Calculated properties

gold silver antimonide (Au$_{4}$AgSb) in Cmmm, orthorhombic
functional: PET-MAD-S 1.6 (machine-learned potential)
ΔE$_{f}$: 0.06 eV atom⁻¹

Nb-Ir-Co compound NbIr$_{2}$Co in Cmcm, orthorhombic
functional: r2SCAN
cell volume per atom: 13.9 A^3/atom

Y-Ag-Al compound YAg$_{3}$Al$_{2}$ in Cmmm, orthorhombic
functional: PBEsol
electronic density of states near the Fermi level (within about 0.2 eV): 0.394 states/eV per atom

tantalum tungsten zirconium sulfide (TaWZr$_{2}$S$_{8}$) in P3m1, trigonal
functional: HSE06+D3(BJ)
cell volume per atom: 19.3 A^3/atom

aluminum gallium nitride (Al$_{4}$GaN$_{5}$) in I-4m2, tetragonal
functional: OFR2
cell volume per atom: 10.7 A^3/atom

LiNiO6I in P312
functional: HSE06
calculated VBM–CBM gap: 3.02 eV

As2 Si2 Ta1 V1 in P4mm, tetragonal, (110) in-plane biaxial strain of +3.6%
functional: HSE06
electronic density of states near the Fermi level (within about 0.2 eV): 0.177 states/eV per atom
energy relative to the unstrained structure: 46.48 meV atom⁻¹
average in-plane stress (tensile positive): 12.58 GPa

RbPbP in P63mc
functional: PET-MAD-S 1.6+D3(BJ) (machine-learned potential)
elastic constant C$_{44}$: 19.85 GPa
Poisson's ratio (Voigt–Reuss–Hill average): 0.246
polycrystalline longitudinal elastic wave velocity v$_{l}$: 2.971 km/s
v$_{t}$ (polycrystal): 1.724 km/s
Debye temperature from elastic constants: 178.5 K

Hg4Zn2S3Te3 in P3m1
functional: Stillinger-Weber (force field)
bulk elastic modulus: 58 GPa

Mn2Ge in P63/mmc
functional: MS2
net spin moment: 1.24 Bohr magnetons per atom

Sr-Ni-Zn-Ga compound Sr$_{2}$Ni$_{3}$ZnGa$_{4}$ in P-4m2, tetragonal
functional: r2SCAN
ΔE$_{f}$: -0.37 eV atom⁻¹

Ti-Co-Pt compound TiCo$_{6}$Pt$_{5}$ in Cmmm, orthorhombic
functional: EAM (force field)
minimum optical phonon frequency ω$_{min}$ at the Γ point (imaginary modes negative): 76.44 cm^-1

C$_{16}$H$_{11}$ClO in P1, triclinic
functional: r2SCAN+D3(BJ)
cell volume per atom: 9.9 A^3/atom
expt.: volume 10.22 Å³/atom (100 K, diffraction)

Fe2Pt3Ni2 in Cm
functional: r2SCAN
net spin moment: 1.22 Bohr magnetons per atom

Ti2S2TeSe in Pmc21, on the lattice of Sn2S2TeSe
functional: r2SCAN+D3(BJ)
calculated VBM–CBM gap: 0.21 eV

barium tin antimonide (Ba$_{4}$Sn$_{2}$Sb$_{5}$) in P2/m, monoclinic
functional: r2SCAN+SOC
remark: doubtful: it includes the strain energy of another functional's geometry
ΔE$_{f}$: -0.85 eV atom⁻¹

8H-ZnS in P63mc
functional: HSE06
cell volume per atom: 19.9 A^3/atom
expt.: volume 19.71 Å³/atom (8-layer polytype, diffraction)

indium selenide (In$_{3}$Se) in I4/mmm, tetragonal
functional: PBEsol
ΔE$_{f}$: -0.11 eV atom⁻¹

palladium indium mercury selenide (Pd$_{10}$InHgSe$_{2}$) in I4/mmm, tetragonal
functional: r2SCAN
electronic density of states near the Fermi level (within about 0.4 eV): 0.340 states/eV per atom

Cu4 Ge1 Hf1 O8 in C2/m, monoclinic
functional: r2SCAN
ΔE$_{f}$: -1.53 eV atom⁻¹

Nb-W-Mo compound NbW$_{4}$Mo$_{5}$ in P4/mmm, tetragonal, ε_[001] = +2%, uniaxial
functional: PET-MAD-S 1.6 (machine-learned potential)
energy relative to the unstrained structure: 5.086 meV atom⁻¹
axial stress under uniaxial loading (tensile positive): 5.229 GPa

C$_{10}$H$_{10}$FeN$_{4}$O$_{10}$ in P-1, triclinic
functional: r2SCAN+rVV10
net spin moment: 0.11 Bohr magnetons per atom

silver chromium tin sulfide (Ag$_{2}$Cr$_{2}$SnS$_{6}$) in C2/m, monoclinic, ordered C2/m structure with 33% unlike-atom pairs
functional: MACE-MPA-0 (machine-learned potential)
remark: doubtful: the cells may differ in a second way, such as a distortion that only some of them made, so their differences needn't come from the stated change
E − E(C2/m order, 67% unlike pairs): 2.064 meV atom⁻¹

MoCo4Al5 in P4/mmm, -2.4% biaxial strain in the (001) plane
functional: r2SCAN+SOC
electronic density of states near the Fermi level (within about 0.2 eV): 0.454 states/eV per atom
average in-plane stress (tensile positive): -4.440 GPa

manganese phosphide (Mn$_{5}$P$_{3}$) in I4/mcm, tetragonal
functional: PBEsol
minimum optical phonon frequency ω$_{min}$ at the Γ point (imaginary modes negative): 25.53 cm^-1

LaCu2O4 in I41/a
functional: PBEsol
bulk elastic modulus: 156 GPa

Se1 Sn1 Te1 in P1, triclinic, cell parameters taken from WSeTe
functional: rev-vdW-DF2
electronic density of states near the Fermi level (within about 0.4 eV): 0.424 states/eV per atom

Ta-Hf-W compound TaHfW$_{4}$ in C2/m, monoclinic
functional: PBEsol
electronic density of states near the Fermi level (within about 0.2 eV): 0.592 states/eV per atom

N2 O1 Ti3 in C2/m, monoclinic
functional: r2SCAN
crystallographic density D$_{x}$: 5.401 g/cm3
nearest-neighbor distance averaged over all atoms: 2.083 Å
unit-cell parameter a: 5.204 Å
unit cell dimension b: 9.043 Å
c-axis lattice parameter: 5.202 Å
β (conventional cell): 109.5 deg

iridium oxide (IrO$_{2}$) in R-3m, rhombohedral
functional: r2SCAN+D3(BJ)
crystallographic density D$_{x}$: 10.50 g/cm3
nearest-neighbor distance averaged over all atoms: 2.018 Å
unit-cell parameter a: 3.137 Å
c-axis lattice parameter: 12.48 Å
⟨d⟩ from the Ir site to its 6 NNs: 2.018 Å
expt.: IrO2 (P42/mnm): density 11.7 g/cm³

calcium scandium oxide (Ca$_{2}$Sc$_{2}$O$_{5}$) in C2/m, monoclinic
functional: MACE-MPA-0 (machine-learned potential)
ΔE$_{f}$: -3.38 eV atom⁻¹

barium palladium gallium arsenide (Ba$_{2}$Pd$_{6}$GaAs) in R-3m, rhombohedral
functional: HSE06
bulk elastic modulus: 81 GPa